DFT results

Crystal	Symmetry	Case	experimental value	Functional	Result
Sr8Ti5Re3O24	No. 83	-	-	r2SCAN+U	maximum atomic magnetic moment μ_max 1.20 μ_B; saturation magnetic polarisation J_s 0.00 T; E(lowest non-FM order) − E(FM) -127 meV per magnetic atom
PbNiO3	No. 227	-	-	r²SCAN	modulus of rigidity 58 GPa; Young's modulus (Y) 156 GPa
Zn3GeO5	No. 3	-	-	r²SCAN	volume 10.3 A^3/atom
MnTiO4	I41md	-	-	r²SCAN	ΔE_f -2.64 eV per atom
Ti2VO5	Cc	transition: Néel	-	HSE06 fit to orders, Monte Carlo	T_N (HSE06, fit to magnetic configurations) 68 K
MgBe2WN4	No. 121	-	-	r2SCAN+rVV10	bulk elastic modulus 173 GPa
ScF3	No. 17	-	ScF3 (Pm-3m): bulk modulus = 60 GPa (powder, high-pressure diffraction in silicone oil)	r²SCAN	bulk elastic modulus 88 GPa
BaSiBi	No. 1	-	-	r²SCAN	ΔE_f -0.57 eV per atom